GAM run on Ca2TlIO6 (R3) finished: calculated band gap Eg = 2.32 eV
DFT (PBEsol) run on ZrGa2 (P6/mmm), +1.5% shear deformation between [0001] and [11-20] finished: DOS near EF (about ±0.2 eV) = 0.186 states/eV per atom, strain energy per atom = 1.078 meV atom⁻¹, τ_shear = 1.331 GPa
PET-OMat-S (machine-learned potential) run on Zr8Co2CuNi (P422) finished: V/N = 18.6 Å^3/atom
r2SCAN meta-GGA run on Ba3Sc2Cu2O5S2 (I4/mmm), -2.25% axial strain along [001] at fixed cross-section finished: strain energy per atom = 2.866 meV atom⁻¹, uniaxial normal stress (compression negative) = -2.490 GPa
rVV10 run on Pd2PtTeS4Se (P1) finished: DOS near EF (about ±0.4 eV) = 0.386 states/eV per atom, isotropic shear modulus μ (Hill approximation) = 28.70 GPa, E_Hill = 73.84 GPa, Γ-point frequency of the computational cell's topmost phonon branch = 289.4 cm⁻¹, alloy formation enthalpy from the R3 parent compounds Pt3TeS4Se and Pd3TeS4Se = 2.758 meV atom⁻¹, polycrystalline Poisson's ratio ν (Hill average) = 0.286
DFT (PBEsol) run on Mg2Hg2SSeTe2 (Cmm2) (remark: without LO-TO splitting) finished: top zone-centre optical mode = 324 cm⁻¹
DFT-LDA run on In4AlP4Sb (Imm2), ε_[010] = +1.5%, uniaxial finished: strain energy per atom = 1.564 meV atom⁻¹, uniaxial normal stress (compression negative) = 1.311 GPa
HSE06 hybrid DFT run on Li2AcAlTe2SeS (Cm) (remark: doubtful: it includes the strain energy of another functional's geometry) finished: alloy formation enthalpy from the Cm parent compounds Li2AcAlSe3S and Li2AcAlTe3S = 7.159 meV atom⁻¹
r²SCAN-L run on Ga3P2As (P3m1) finished: V/N = 21.1 Å^3/atom
DD-RSH-CAM run on calcium magnesium nitride (CaMg2N2) (P-3m1), -2.25% axial strain along [0001] at fixed cross-section finished: calculated minimum direct energy gap = 3.745 eV [expt.: unstrained CaMg2N2 (trigonal P-3m1): band gap 3.2 eV (powder, 300 K, diffuse reflectance)]
DFT-LDA run on stannite CZGeSe (I-42m), +3.6% shear deformation between [001] and [100] finished: strain energy per atom = 3.627 meV atom⁻¹, τ_shear = 1.556 GPa
MACE-MPA-0+D3(BJ) (machine-learned potential) run on MgHfIrGa (F-43m) finished: Γ-point frequency of the computational cell's topmost phonon branch = 341.1 cm⁻¹
DFT-LDA run on YAgGe2S4 (P2/m) finished: B0 = 81 GPa
LDA (VWN) run on Sc3ZrCu2 (P4/mmm), biaxially strained by -1.2% in the (001) plane finished: DOS near EF (about ±0.2 eV) = 0.967 states/eV per atom
SevenNet-l3i5 (machine-learned potential) run on NaAgCdPbO4 (I-4) (remark: without LO-TO splitting) finished: top zone-centre optical mode = 490 cm⁻¹
MACE-MPA-0+D3(BJ) (machine-learned potential) run on ZrSe2Br2 (C2/m), biaxially strained by -1.2% in the (001) plane (remark: without LO-TO splitting) finished: top zone-centre optical mode = 278 cm⁻¹
HSE06 hybrid DFT run on Ag2AlSn (P4/mmm) finished: DOS near EF (about ±0.2 eV) = 0.272 states/eV per atom
HSE06 hybrid DFT run on Ca6Si2O (Fm-3m) finished: formation energy from the elements = -0.92 eV atom⁻¹
r2SCAN meta-GGA run on magnesium boronitride (Mg3BN3) (P4/mmm), at 10 GPa finished: calculated band gap Eg = 0.59 eV
HSE12 run on Fe2Ge (P63/mmc) (remark: doubtful) finished: V/N = 13.8 Å^3/atom
r2SCAN meta-GGA run on Ca2S5O (C2) finished: formation energy from the elements = -1.14 eV atom⁻¹
rev-vdW-DF2 run on K6Ag2IBr3 (C2) (remark: doubtful: it includes the strain energy of another functional's geometry) finished: formation energy from the elements = -1.23 eV atom⁻¹
SevenNet-l3i5 (machine-learned potential) run on tin(IV) oxide (SnO2) (Pbca) (remark: without LO-TO splitting) finished: top zone-centre optical mode = 655 cm⁻¹ [expt.: SnO2 (rutile, P42/mnm): highest zone-centre phonon 779.5 cm⁻¹ (powder, 80 K, Raman spectroscopy)]
DFT (PBEsol) run on MgCdSSe (R3m), biaxially strained by -0.75% in the (0001) plane finished: V/N = 25.1 Å^3/atom